| Crystal | Symmetry | Method | Result | measured |
|---|---|---|---|---|
| InNbO4 | P2/c | PBEsol | length of lattice vector a 4.850 Å; b lattice parameter 5.796 Å; lattice parameter c 5.143 Å; beta 91.00 ° | a = 4.843, b = 5.771, c = 5.149 Å (powder X-ray diffraction at ambient conditions, on the paper's own axes) |
| chalcostibite copper antimony disulfide | Pnma | HSE06 | length of lattice vector a 6.067 Å; b lattice parameter 3.806 Å; lattice parameter c 14.584 Å | a = 6.021, b = 3.802, c = 14.501 Å (orthorhombic chalcostibite, powder XRD, on the paper's own axes) |
| HfMo2 | Fd-3m | rev-vdW-DF2 | length of lattice vector a 7.528 Å | a = 7.55 Å (diffraction) |
| vanadium(III) oxide chloride | Pmmn | PBE+D3 | length of lattice vector a 3.198 Å; b lattice parameter 3.863 Å; lattice parameter c 7.476 Å | a = 3.295 Å (powder X-ray Rietveld refinement, on the paper's own axes) |
| uranium diarsenide | P4/nmm | PBEsol | length of lattice vector a 3.913 Å; lattice parameter c 7.911 Å | a = 3.962, c = 8.134 Å |
| scheelite calcium tungsten oxide | - | LDA | length of lattice vector a 5.152 Å; lattice parameter c 11.016 Å | a = 5.242, c = 11.372 Å (scheelite, 298 K, X-ray diffraction) |
| ZrIr | Pm-3m | AM05 | length of lattice vector a 3.263 Å | a = 3.318 Å (B2) |
| tellurobismuthite (bismuth(III) telluride) | - | r2SCAN0 | length of lattice vector a 4.380 Å; lattice parameter c 32.559 Å | a = 4.384, c = 30.45 Å (rhombohedral, X-ray powder diffraction) |
| D022 VAl3 | I4/mmm | PBEsol | length of lattice vector a 3.738 Å; lattice parameter c 8.246 Å | a = 3.777, c = 8.324 Å (powder X-ray diffraction) |
| wurtzite-stannite Cu2CdGeS4 | Pmn21 | OFR2 | length of lattice vector a 7.657 Å; b lattice parameter 6.503 Å; lattice parameter c 6.263 Å | a = 7.705 Å (powder X-ray diffraction, on the paper's own axes) |
| Rb3Ta2AsS11 | Cc | revPBE+D3 | length of lattice vector a 14.395 Å; b lattice parameter 12.709 Å; lattice parameter c 9.496 Å; beta 99.02 ° | - |
| K2CuNbS4 | Fddd | PBE | length of lattice vector a 5.576 Å; b lattice parameter 13.399 Å; lattice parameter c 23.555 Å | a = 5.585, b = 13.132, c = 23.126 Å (diffraction, on the paper's own axes) |